Calculated properties

According to PBEsol+SOC, L12 MnPt3 in Pm-3m (+0.8% biaxial strain in the (110) plane) has a total magnetic moment per atom of 1.04 μ_B/atom. In the lab, unstrained MnPt3 (Pm-3m) shows a saturation moment per atom of 1.01 μB.